First-principles data

| Compound | Symmetry | Case | lab value | Method | Remark | Result |
|---|---|---|---|---|---|---|
| marcasite iron ditelluride (001) | - | 11.5 Å slab | - | PBEsol | doubtful | WF 4.82 eV |
| nickeline (NiAs) | P63/mmc | (10-10) surface, 12.7 Å film | - | optB88-vdW | - | WF 5.11 eV |
| AlN | F-43m | (110) surface, 9.3 Å film | AlN (P63mc): ionisation energy 9.5 eV (air-exposed epitaxial film, unchanged after sputter and anneal, synchrotron ARUPS) | RPBE | - | ionization potential 5.61 eV |
| monoclinic Bi3SbTe6 | Cm, No. 8 | two-dimensional structure, layer number N = 1 | - | HSE06 | - | ionization potential 5.55 eV |
| KSbS2 | C2/c | (001) surface, 8.9 Å film | - | HSE06@PBE | - | EA 2.96 eV |
| B2 nickel monoaluminide | Pm-3m, No. 221 | Al-site Ge, 1 of 16 replaced | - | PBE | - | average DOS within approximately ±0.4 eV of the Fermi level 0.420 states/eV per atom |
| ilmenite-type cobalt metatitanate | - | - | ordered moment 3.08 μB (for Co, at 1.5 K, by neutron diffraction, on a powder) | r2SCAN | - | largest single-site spin moment (m_max) 2.530 μ_B |
| rock-salt BaTe | Fm-3m | (110) surface, 12.3 Å film | - | PBEsol | - | calculated energy band gap 1.14 eV |
| delafossite copper indium oxide | R-3m, No. 166 | neutral Cu on the In site, cell size N_atoms = 28 | - | PBEsol | - | net spin magnetisation per cell 2 μ_B; largest single-site spin moment (m_max) 0.705 μ_B |
| Hf3Si3N8 | R3 | - | - | PBEsol | - | hole effective mass (harmonic mean over directions) 1.548 m0; Voigt–Reuss–Hill shear modulus 73.20 GPa; E_VRH 190.4 GPa; elastic stiffness constant C11 243.9 GPa; elastic stiffness constant C12 116.9 GPa; elastic stiffness constant C13 87.74 GPa |
| WTi3C4 | R-3m | - | - | rVV10 | - | average DOS within approximately ±0.4 eV of the Fermi level 0.288 states/eV per atom |
| orthorhombic antimony(III) selenide | Pnma, No. 62 | - | smallest direct gap 1.17 eV (orthorhombic, 298 K) | PBE+D3(BJ) | - | calculated min. direct gap 0.815 eV |
| Cd2PCl | P3m1 | (11-20) surface, 8.6 Å film | - | PBE+D3(BJ) | doubtful: it includes the strain energy of another functional's geometry | E_surf 0.32 J m⁻² |
| monoclinic GeSi2O6 | C2, No. 5 | - | - | HSE06@PBE | - | calculated largest gap near EF 6.676 eV; calculated E_LUMO − E_HOMO 6.676 eV |
| hexagonal calcium gallium phosphide (CaGa2P2) | P63/mmc, No. 194 | neutral Ga on the P site, cell size N_atoms = 30 | - | PBE | - | average outward breathing displacement of the defect's nearest neighbours 0.053 Å; displacement d_max of the most displaced host atom 0.135 Å |
| rhombohedral aluminium sulphide (10-10) | R-3c, No. 167 | 7.0 Å slab | - | PW91 | - | ionization potential 6.28 eV |
| orthorhombic thorium tungsten boride (ThWB4) | Cmmm, No. 65 | (010)-oriented surface, 14.4 Å slab | - | PBEsol | - | E_surf 2.56 J m⁻² |
| cubic Zr-Ni compound ZrNi5 | F-43m, No. 216 | neutral Zr on the Ni site (16-fold site), cell size N_atoms = 24 | - | r2SCAN | - | average DOS within approximately ±0.4 eV of the Fermi level 0.767 states/eV per atom |
| W2MoSi6 | C222 | neutral W vacancy, 36-atom cell, from the pure elements | - | PBEsol | - | E_form 2.45 eV |
| rhombohedral lanthanum iron aluminum oxide (La2FeAlO6) | R-3, No. 148 | neutral La monovacancy, cell size N_atoms = 40 | - | LDA | - | calculated largest gap near EF 0.280 eV; calculated E_LUMO − E_HOMO 0.081 eV |
| orthorhombic barium monosilicide (001) | Cmcm, No. 63 | 10.2 Å slab | - | PBEsol | - | E_surf 0.65 J m⁻² |
| Se | Pbam | (110) surface, 18.1 Å film | Se (P3121): mean surface energy 0.291 J/m² (sessile drop) | PBEsol | doubtful: differences from other cells or methods may come from unequal k-meshes, smearings or other settings | E_surf 0.11 J m⁻² |
| tetragonal Fe-Co compound FeCo3 | P4/mmm, No. 123 | neutral Co on the Fe site, cell size N_atoms = 32 | - | PBEsol | - | average DOS within approximately ±0.4 eV of the Fermi level 1.151 states/eV per atom; near-EF spin polarization -44.24 %; net spin magnetisation per cell 57.33 μ_B; largest single-site spin moment (m_max) 2.482 μ_B |
| Nb2AlC MAX phase (11-20) | P63/mmc, No. 194 | 4.7 Å slab | - | PBEsol | - | WF 3.42 eV |
| Zn2SO | P-4m2 | - | - | PBE | - | B0 92 GPa |
| MgZn2O3 | P3m1 | (11-20) surface, 6.5 Å film | - | PBEsol | - | EA 3.90 eV |
| RuCuAl2 | Amm2 | neutral Ru vacancy (next to 8 Al, 3 Cu and 3 Ru), 24-atom cell, from the pure elements | - | PBEsol | - | E_form 1.81 eV |
| monoclinic BiSb3SeTe5 | Cm, No. 8 | neutral Sb monovacancy (site 3 of 3), cell size N_atoms = 30 | - | PBE+D3(BJ) | - | average outward breathing displacement of the defect's nearest neighbours -0.071 Å; displacement d_max of the most displaced host atom 0.141 Å |
| Na4SeSO8 | F222 | - | - | r2SCAN | - | highest zone-center phonon frequency of the computed cell 1113 cm^-1; ΔH_mix relative to Na2SeO4 (Fddd) and Na2SO4 (Fddd) 3.146 meV/atom |
| titanium(III) chloride | - | Ti-site Pb in a sheet, x_Pb = 25% | - | PBE | doubtful | average DOS within approximately ±0.4 eV of the Fermi level 0.448 states/eV per atom; near-EF spin polarization 88.56 % |
| theta-aluminium oxide (100) | - | 17.4 Å slab | Al2O3 (amorphous): electron affinity 3 eV | PBE | - | EA 2.50 eV |
| tetragonal hafnium nitride (Hf4N3) | I4/mmm, No. 139 | (100)-oriented surface, 11.2 Å slab | - | PBEsol | - | average DOS within approximately ±0.2 eV of the Fermi level 0.477 states/eV per atom |